Within PBEsol, orthorhombic NbTaAsN in Pmm2, No. 25 is found to have a volume of 14 Å³/atom.

Within PBEsol, hexagonal TiSi in P6_3/mmc, No. 194 is found to have a volume of 15 Å³/atom.

hexagonal Ti4SbN2S in P-6m2, No. 187 was studied in optB88-vdW, where its volume equals 13 Å³/atom.

Within optB88-vdW, LaPdAl in P-6m2 is found to have a volume of 24 Å³/atom.

Within r²SCAN-L, HfTaIn4 in P4/mmm is found to have a volume of 23 Å³/atom.

orthorhombic HfSr2O4 in Pbam, No. 55 was studied in r2SCAN, where its volume equals 15 Å³/atom.

rhombohedral TiIn2CaO6 in R3, No. 146 (P = 9 GPa) was studied in MACE-MPA-0+D3(BJ) (machine-learned potential), where its volume equals 12 Å³/atom.

triclinic RuLaBa2O6 in P-1, No. 2 (P = 8 GPa) was studied in PBEsol (remark: not the ground state), where its volume equals 15 Å³/atom. Experimentally, RuLaBa2O6 (P-1) at ambient pressure has a volume of 15.59 Å³/atom (diffraction).

Within r2SCAN, W2NiAl3 in R-3m (-1.5% uniaxial strain along [0001]) is found to have a volume of 13 Å³/atom.

Within PET-OMAD-S (machine-learned potential), tetragonal ordered CaS0.25Se0.75 in P4/mmm, No. 123 is found to have a volume of 25 Å³/atom.

trigonal InB2AsSb2 in P3m1, No. 156 was studied in r2SCAN, where its volume equals 22 Å³/atom.

Within GFN1-xTB (tight binding), Pd in Fm-3m is found to have a volume of 16 Å³/atom. Experiment gives it a volume of 14.71 Å³/atom (diffraction).